{"compound": "GaSiO3", "space_group": "P-31m", "method": "HSE06 hybrid DFT", "lattice thermal conductivity along a at 300 K by the Boltzmann equation in HSE06 [W/(m K)]": 50.95, "lattice thermal conductivity along b at 300 K by the Boltzmann equation in HSE06 [W/(m K)]": 50.95, "lattice thermal conductivity along c at 300 K by the Boltzmann equation in HSE06 [W/(m K)]": 30.97, "free path beyond which half of the heat is carried at 300 K by the Boltzmann equation in HSE06 [nm]": 312.4, "mean lattice thermal conductivity with one isotope of each element at 300 K by the Boltzmann equation in HSE06 [W/(m K)]": 44.89, "share of the heat-carrying phonons' scattering that is by four-phonon collisions at 300 K by the Boltzmann equation in HSE06 [%]": 2.0}
{"compound": "Cd3(AsO4)2", "space_group": "P21/c", "method": "r2SCAN+rVV10", "volume [Å³ per atom]": 13.8, "experiment": "volume = 13.91 Å³/atom (diffraction)"}
{"compound": "ordered Hf0.125Zr0.875", "space_group": "Immm", "system": "(121) surface plane", "method": "r2SCAN meta-GGA", "work function [eV]": 3.81}
{"compound": "Ga4GeSb2Te", "space_group": "I-42m", "method": "HSE06 with spin-orbit coupling where it matters, at 300 K", "density-of-states mass of the electrons in HSE06 [mₑ]": 0.09}
{"compound": "Mg2NbN3", "space_group": "P21/c", "method": "HSE06 hybrid DFT", "calculated least direct gap [eV]": 2.31, "calculated band gap with spin-orbit coupling [eV]": 2.31, "density [g/cm³]": 4.86, "energy above competing phases [meV/atom]": 11}
{"compound": "Sm4RhIn", "space_group": "F-43m", "method": "DFT (PBEsol)", "logarithmic mean energy of the phonons that couple [meV]": 9.0, "London penetration depth without defects [nm]": 136, "coherence length without defects [nm]": 473, "product of λ and the phonons' mean square energy [meV²]": 49}
{"compound": "Tl2MgSnTe4", "space_group": "I-42m", "system": "gap: HSE06, wavelength: 589, thickness: 500", "method": "r2SCAN with spin-orbit coupling, by independent particles and with the shift to HSE06's gap", "spread of the onset of absorption between polarisations with spin-orbit coupling [eV]": 0.15, "absorption coefficient at 589 nm with spin-orbit coupling [per μm]": 23.19, "limiting solar efficiency of a film 500 nm thick with spin-orbit coupling [%]": 17.5, "electronic permittivity by independent particles with spin-orbit coupling": 11.22}
{"compound": "Au2TiAl", "space_group": "Fm-3m", "method": "r2SCAN meta-GGA", "shear modulus [GPa]": 26, "Young's modulus [GPa]": 73}